LiBO2 (I-42d, tetragonal) | AMSET without the carriers' screening of phonons (r2SCAN's bands fitted to HSE06's, with spin-orbit coupling) | share of polar phonons in the pure crystal's scattering of electrons at 900 K 96 % | ratio of the best axis's peak power factor with electrons at 900 K by AMSET to the worst axis's at that doping 1.1 | peak power factor with electrons at 900 K by AMSET along the best axis 2.6 μW/(cm K²) | conductivity with 10¹⁹ electrons per cm³ at 900 K by AMSET 13 S/cm | mobility with 10¹⁹ electrons per cm³ at 900 K by AMSET 8 cm²/(V s)
Hg3BeTe4 (P-43m, cubic), temperature: 300 | HSE06 | lattice thermal conductivity along c at 300 K by the Boltzmann equation in HSE06 1.45 W/(m K)
MgBeTe2 (I-42d, tetragonal) | Boltzmann equation in the hybrid HSE06 | share of the lattice thermal conductivity that is tunnelling between modes at 300 K by the Boltzmann equation in HSE06 0.62 % | ratio of the best direction's lattice thermal conductivity to the worst's at 300 K by the Boltzmann equation in HSE06 1.15 | lattice thermal conductivity in its worst direction at 300 K by the Boltzmann equation in HSE06 14.78 W/(m K) | mean width of the phonons, as a share of their frequency, at 300 K by the Boltzmann equation in HSE06 0.45 % | mean lattice thermal conductivity at 300 K by the Boltzmann equation in HSE06 16.24 W/(m K) | mean lattice thermal conductivity in HSE06 at 300 K in grains of 20 nm 3.09 W/(m K)
Rb2InAlF6 (Fm-3m, cubic), (111) surface plane | r²SCAN | surface energy 0.14 J/m²
AgInTe2 (I-42d, tetragonal) | HSE06+D3 | volume 32.3 Å³ per atom [lab value: volume 33.02 Å³/atom (diffraction)]
YHfN2 (R-3m, rhombohedral) | r²SCAN | root-mean-square Fermi velocity 9.71 10⁵ m/s | plasma frequency along a 6.13 eV | plasma frequency along b 6.13 eV | plasma frequency along c 6.83 eV
Sr2Sb2O7 (Imma), temperature: 300 | Boltzmann equation in the hybrid HSE06 | mean lattice thermal conductivity in HSE06 at 300 K 3.6 W/(m K) | lattice thermal conductivity in its worst direction at 300 K by the Boltzmann equation in HSE06 3.12 W/(m K) | ratio of the best direction's lattice thermal conductivity to the worst's at 300 K by the Boltzmann equation in HSE06 1.42 | mean width of the phonons, as a share of their frequency, at 300 K by the Boltzmann equation in HSE06 2.49 % | share of the lattice thermal conductivity that is tunnelling between modes at 300 K by the Boltzmann equation in HSE06 14.02 %
Co6Ge2B (Amm2, orthorhombic) | r²SCAN | net magnetic moment 0.00 μB per atom
MoSn2 (P6222) | r²SCAN | volume 20.8 Å³ per atom
Ni3V2O8 (Cmce, orthorhombic), (110) surface plane | r2SCAN+U+rVV10 | surface energy 1.29 J/m²
YPt2Si (Pnma, orthorhombic) | r²SCAN | volume 17.4 Å³ per atom
As3Se2 (R-3m, rhombohedral) | r2SCAN+rVV10, with independent particles | film's extinction coefficient k at 248 nm 3.23 | film's refractive index n at 248 nm 1.26
Li2Cu3 (I4/mmm), (110) surface | r²SCAN | work function 3.45 eV
MnFe2Co3 (P4/mmm, tetragonal) | r²SCAN | net magnetic moment 2.33 μB per atom
In2AsP (P-4m2), (100) surface | r²SCAN | surface energy 0.64 J/m²
BaMn(AsO4)2 (C2/m, monoclinic) | r2SCAN+U | calculated band gap 2.31 eV
NaScCl4 (Pbcn), temperature: 300, grain: 20, mass of: Sc, mass: 300.0 | Boltzmann equation in r2SCAN, with Sc's mass set to 300 | mean lattice thermal conductivity in grains of 20 nm at 300 K by the Boltzmann equation in r2SCAN, with one element's mass changed 0.43 W/(m K)
Sc2Sn2O7 (C2/m, monoclinic) | r²SCAN | shear modulus 42 GPa | Young's modulus 114 GPa
Ba4InBi4 (P42/nmc, tetragonal) | Meep, on r2SCAN | wire-grid extinction ratio at 365 nm 23.0 dB | wire-grid transmittance at 365 nm 67 %
CuAsO3 (R-3) | HSE06 | calculated band gap 0.82 eV
Li2HgSnTe4 (I-42m, tetragonal) | r2SCAN+rVV10 | electrons' distance to the next band at their edge 1.71 eV | holes' least distance to the next band, among the states near their edge 0.00 eV | hole mass in the lightest direction 0.55 mₑ | hole mass in the heaviest direction 0.72 mₑ | distance from the holes' edge to the other spin's 0.00 eV | holes' distance to the next band at their edge 0.00 eV
Zr6FeGa2 (P-62m, hexagonal) | r²SCAN | density 6.88 g/cm³ | energy above competing phases 40 meV/atom | cohesive energy 5.29 eV/atom | states at Fermi level 0.94 per eV per atom
Fe3Co (P4/mmm) | r2SCAN, for the best-conducting or the mean polarisation (remark: above a zero of ε1 at 2.07 eV that is too damped to count) | energy of the lowest plasmon for the best-conducting or the mean polarisation 7.05 eV
VAu5 (Cmmm, orthorhombic) | r²SCAN | net magnetic moment 0.00 μB per atom